| crystal | space group | system | functional | remark | result | measured |
|---|---|---|---|---|---|---|
| θ-Al2O3 | C2/m | +2% uniaxial strain along [001] | DFT-PBEsol | - | atomic volume 9.5 Å3/atom | unstrained Al2O3 (C2/m): volume 9.37 Å³/atom (diffraction) |
| AsS | C2/c | - | r2SCAN+D3(BJ) | - | atomic volume 24.9 Å3/atom | volume 25.07 Å³/atom (diffraction) |
| Al3NPAs | P3m1 | - | DFT-PBEsol | - | theoretical density 3.165 g/cm^3; mean distance to the closest neighbouring atom 2.148 Å; cell length a 3.653 Å; unit cell dimension c 9.117 Å; average distance from the Al site to its first coordination shell 2.227 Å | - |
| InGaN2 | P3m1 | - | DFT (r2SCAN) | - | theoretical smallest valence-to-conduction band gap at the same k-point 0.658 eV | In0.5Ga0.5N (alloy, wurtzite, P63mc): band gap 1.75 eV (film, 295 K, optical absorption) |
| ZnSO$_4$ | F-43m | - | DFT (r2SCAN) | doubtful | harmonic average of the effective mass of holes over crystal directions 7.370 m_e | - |
| In2AlAs2Sb | P3m1 | - | PBEsol+D3(BJ) | doubtful: it includes the strain energy of another functional's geometry | formation energy -0.08 eV per atom | - |
| ZrSSe | - | 2D slab | DFT-PBE | - | electron affinity (EA) 5.11 eV | - |
| AgInTe2 | R3m | +1.6% biaxial strain in the (11-20) plane | DFT-PBE | - | N(E) within ~0.2 eV of E$_F$ 0.211 states/eV per atom; Fermi velocity averaged over the Fermi surface 3.196 10⁵ m/s; strain energy 2.399 meV per atom; direction-averaged in-plane stress σ$_{ip}$ (positive for tension) 0.722 GPa | - |
| CsCrS$_2$ | R-3m | - | DFT (r2SCAN) | - | G$_{VRH}$ 36.36 GPa; Young's modulus E in the Hill approximation 90.06 GPa; elastic tensor component C$_{11}$ 112.8 GPa; elastic tensor component C$_{12}$ 28.83 GPa; elastic tensor component C$_{13}$ 29.21 GPa; elastic tensor component C$_{33}$ 116.4 GPa | - |
| TaCr$_5$N$_6$ | P-6m2 | -3% biaxial strain in the (0001) plane | DFT-PBE | - | cell length a 2.663 Å; unit cell dimension c 16.05 Å; theoretical density 8.840 g/cm^3; mean distance to the closest neighbouring atom 2.021 Å; minimum distance from Ta to its nearest neighbors 2.182 Å; maximum distance from Ta to its first-shell neighbors 2.182 Å | - |
| SbTaBr$_8$ | P2/m | - | PBE+D3(BJ) | - | electron effective mass 0.51 m_e | - |
| tetragonal Ruddlesden-Popper Sr$_3$Hf$_2$O$_7$ | - | +0.8% biaxial strain in the (001) plane | DFT (r2SCAN) | - | cell length a 4.141 Å; unit cell dimension c 20.81 Å; theoretical density 6.812 g/cm^3; mean distance to the closest neighbouring atom 2.192 Å; minimum distance from Hf to its nearest neighbors 2.060 Å; maximum distance from Hf to its first-shell neighbors 2.076 Å | - |
| SiPH$_6$F | - | 2D slab | PBE+D2 | doubtful | ionization potential 7.23 eV | - |
| K$_2$Pb$_2$Se$_5$ | C2/c | - | DFT (LDA) | - | electron effective mass 0.17 m_e | - |
| Ca$_6$CoNiTi$_2$O$_{12}$ | R32 | - | DFT-PBEsol | - | net magnetic moment μ 0.23 Bohr magnetons per atom | - |
| Rb2CdSnBr6 | P4/mmm | - | PET-OMat-S (machine-learned potential) | without LO-TO splitting | top zone-centre optical mode 143 cm-1 | - |
| Hf$_3$W$_3$Al$_2$C$_4$ | P3m1 | - | PET-OMat-S (machine-learned potential) | - | formation energy -0.49 eV per atom | - |
| TiNiIn | Amm2 | - | DFT (LDA) | - | net magnetic moment μ 0.12 Bohr magnetons per atom | - |
| FePt | Pm-3m | - | DFT-PBE | not the ground state | N(E) within ~0.2 eV of E$_F$ 1.358 states/eV per atom; Fermi velocity averaged over the Fermi surface 3.160 10⁵ m/s; spin polarization near E$_F$ -79.73 %; maximum local spin moment 3.031 μ_B | FePt (CuAuI type, P4/mmm): ordered moment 2.8 μB (for Fe, 300 K, atomically ordered) |
| Ga4SeS3 | P3m1 | -2.4% biaxial strain in the (0001) plane, other dimensions held | PBE+D3(BJ) | - | theoretical VBM–CBM gap 1.53 eV | - |
| Mg$_3$Hg$_4$S$_2$Se$_5$ | R3m | - | PET-OMAD-S (machine-learned potential) | - | atomic volume 26.6 Å3/atom | - |
| cubic perovskite CsPbI$_3$ | - | - | DFT-PBE | - | isotropic Poisson ratio (VRH) 0.306; longitudinal acoustic velocity (polycrystalline average) 2.277 km/s; aggregate shear-wave velocity V$_S$ 1.203 km/s; Θ$_D$ (elastic) 106.8 K | - |
| Mn$_3$Pd$_3$AsP$_2$ | P-6 | - | MS2 | - | N(E) within ~0.2 eV of E$_F$ 0.431 states/eV per atom; spin polarization near E$_F$ 2.09 %; maximum local spin moment 3.700 μ_B | - |
| Na$_2$SrV$_4$O$_{12}$ | P4/nbm | +3% uniaxial strain along [110], other dimensions held | MACE-MPA-0 (machine-learned potential) | - | strain energy 2.902 meV per atom; uniaxial stress σ (positive in tension) 1.968 GPa | - |
| LaB6 | Pm-3m | - | DFT-PBEsol | - | formation energy -0.56 eV per atom | formation enthalpy -400.4 kJ/mol (298 K, solution calorimetry in Pt) |
| ordered Ga$_{0.4}$Al$_{0.6}$P$_{0.6}$As$_{0.4}$ | R3m | -1.5% biaxial strain in the (0001) plane | DFT-PBE | - | lattice strain Δd/d$_0$ of the (0001) planes 0.726 % | - |
| MnMoGa$_2$ | P2$_1$/m | - | DFT-PBE | - | N(E) within ~0.2 eV of E$_F$ 0.585 states/eV per atom; spin polarization near E$_F$ -7.31 %; maximum local spin moment 2.528 μ_B | - |
| CaAu$_2$Se$_4$ | I4$_1$/a | - | DFT-PBEsol | doubtful: it includes the strain energy of another functional's geometry | formation energy -0.60 eV per atom | - |
| ordered ZnS$_{0.5}$Se$_{0.5}$ | P-4m2 | - | LAK | - | atomic volume 22.0 Å3/atom | - |
| ScInAl2O6 | R3 | -3% uniaxial strain along [0001] | SevenNet-0 (machine-learned potential) | - | atomic volume 10.1 Å3/atom | - |
| KLaSiS4 | P21/m | +2.4% biaxial strain in the (001) plane | HSE06@PBE | - | theoretical smallest valence-to-conduction band gap at the same k-point 4.087 eV | - |
| ordered Hf$_{0.5}$Zr$_{0.5}$S$_2$ | P-4m2 | - | vdW-DF-C09 | - | atomic volume 20.1 Å3/atom | - |